Q: What does RS-DDH give for rhombohedral Cu2SnCl6 (R3) (+1.5% isotropic strain within the (0001) plane)?
A: The calculated smallest direct gap is 2.606 eV.

Q: What does PBEsol+DMFT give for hexagonal Ti3AlN2 (P63/mmc)?
A: The largest lasting moment of a d shell in the paramagnet is 0.138 μB, the largest instantaneous moment of a d shell is 1.536 μB and the mass enhancement of the quasiparticles is 1.180.

Task: estimate the HSE06 hybrid DFT result for monoclinic In4AlGaN6 (Pm) (uniaxially strained by +2% along [100]).
Answer: lowest optical phonon at the zone centre (negative if imaginary) 81.26 cm⁻¹

Task: estimate the HSE03+SOC result for monoclinic Zr2PSeS (P2/m).
Answer: density of states within about 0.4 eV of the Fermi level 0.278 states/eV per atom

Q: What does r2SCAN meta-GGA give for AlB2-type niobium diboride (P6/mmm) (+0.8% isotropic strain within the (10-10) plane)?
A: The volume is 9.3 Å³ per atom.

Task: estimate the DFT (PBEsol) result for Rb2YScS4 (P2/m) (remark: without LO-TO splitting).
Answer: top optical phonon 294 cm⁻¹

Q: What does HSE06 hybrid DFT give for cubic Ga2Si2O7 (Fd-3m) (with the lattice vectors of In2Si2O7)?
A: The lowest optical phonon at the zone centre (negative if imaginary) is -162.0 cm⁻¹.

Q: What does DFT (PBEsol) give for monoclinic ordered Cs0.5Rb0.5Cu2VS4 (Pm) (remark: doubtful)?
A: The hole mass (harmonic mean over directions) is 1.202 m_e.

Experiment gives unstrained CdS (F-43m) a volume of 24.81 Å³/atom (diffraction).
Q: What does Stillinger-Weber (force field) give for zinc-blende CdS (F-43m) (-1.5% uniaxial strain along [111])?
A: The volume is 24.6 Å³ per atom.

Task: estimate the HSE06 hybrid DFT result for cubic ZrCu2Cd (Fm-3m) (with the lattice vectors of ZrCu2Ga).
Answer: lowest optical phonon at the zone centre (negative if imaginary) 159.7 cm⁻¹

Q: What does r2SCAN meta-GGA give for trigonal ordered AlP0.5As0.5 (P3m1) (0.5 GPa)?
A: The change in volume is -0.592 %.

Q: What does r2SCAN+D3(BJ) give for triclinic SbAsO2F2 (P1)?
A: The volume is 16.6 Å³ per atom.

Task: estimate the SCAN+rVV10 result for trigonal CdHfN2 (P3m1).
Answer: hole mass (harmonic mean over directions) 0.383 m_e

Task: estimate the r2SCAN-L result for orthorhombic LuTaN2O (Ima2).
Answer: volume 12.2 Å³ per atom

When RbGe (P-43n) is measured, the volume is 35.92 Å³/atom (296 K, diffraction).
Task: estimate the MACE-MPA-0 (machine-learned potential) result for hexagonal rubidium germanide (P-62m).
Answer: volume 47.1 Å³ per atom

Task: estimate the rVV10 result for trigonal ZrTiSnS6 (P3m1).
Answer: lowest optical phonon at the zone centre (negative if imaginary) -61.12 cm⁻¹

Task: estimate the r2SCAN meta-GGA result for La2FeAlO6 (I4/m) (+3% biaxial strain in the (001) plane, other dimensions held) (remark: not the ground state).
Answer: mean in-plane stress, positive in tension 10.65 GPa

Task: estimate the r2SCAN meta-GGA result for orthorhombic Ga2BiAsO8 (Cmmm) (with the lattice vectors of Ga2BiSbO8).
Answer: calculated band gap 0.00 eV

Q: What does HSE06 hybrid DFT give for rhombohedral ordered Sn0.375Si0.625 (R3m)?
A: The calculated band gap is 0.00 eV.

Q: What does MS0 give for hexagonal Fe3Pt3Sb2As (P-6)?
A: The net moment is 0.90 μB per atom.

Task: estimate the r2SCAN+D3(BJ) result for InSbSeTe2 (C2/m) (+2% uniaxial strain along [010]).
Answer: volume 30.6 Å³ per atom

Task: estimate the MACE-MPA-0 (machine-learned potential) result for monoclinic calcium metavanadate (C2/m) (uniaxially strained by +1% along [001]) (remark: doubtful: it relaxed to a cell whose proportions differ from the given one's by over 8%).
Answer: volume 16.2 Å³ per atom

Q: What does MS-B86bl give for monoclinic BaSr4N2S2 (C2/m)?
A: The volume is 27.0 Å³ per atom.

Task: estimate the PBEsol0 result for RbCrS2 (R3m) (+2% biaxial strain in the (10-10) plane).
Answer: largest spin moment on one atom 3.026 μB, energy relative to the unstrained cell 6.709 meV/atom and mean in-plane stress, positive in tension 2.507 GPa

Task: estimate the HSE06 hybrid DFT result for rhombohedral Cd3GeI8 (R-3m) ((0001) in-plane biaxial strain of +1%, no out-of-plane cell relaxation).
Answer: calculated smallest direct gap 3.172 eV

Task: estimate the DFT (PBEsol) result for BeZn5Se6 (P3m1).
Answer: bulk modulus 67 GPa

Task: estimate the HSE06 hybrid DFT result for tetragonal Sc2GaN3 (I4/mmm) (+2% isotropic strain within the (001) plane).
Answer: calculated band gap 1.52 eV

Task: estimate the HSE06 hybrid DFT result for monoclinic Na2Pt2P2SO7 (Cm) (remark: doubtful: it includes the strain energy of another functional's geometry).
Answer: energy of formation -1.59 eV per atom

Q: What does r2SCAN meta-GGA give for Ca2MgN6C6O6 (R-3)?
A: The lattice constant a is 6.663 Å, the lattice constant c is 16.45 Å, the density is 2.810 g/cm³, the mean distance to the nearest neighbour is 1.463 Å and the mean distance from Ca to its 9 nearest neighbours is 2.639 Å.

Task: estimate the HSE06 hybrid DFT result for Ca2Cu3Si (R-3m).
Answer: lowest optical phonon at the zone centre (negative if imaginary) 95.07 cm⁻¹

Task: estimate the PET-OMat-S (machine-learned potential) result for trigonal ZrTiNbN3 (P312).
Answer: lowest optical phonon at the zone centre (negative if imaginary) 137.6 cm⁻¹

Q: What does BEEF-vdW give for hexagonal Cu3Al5 (P-6m2) (with the lattice vectors of Ag3Al5)?
A: The density of states within about 0.2 eV of the Fermi level is 0.366 states/eV per atom.